Calculated properties

| Compound | Theory | Remark | Average volume per atom [Å3/atom] | experimental value |
|---|---|---|---|---|
| hcp platinum | EAM (force field) | doubtful: it relaxed to a cell whose proportions differ from the given one's by over 8% | 15.4 | Pt (Fm-3m): volume = 15.09 Å³/atom (diffraction) |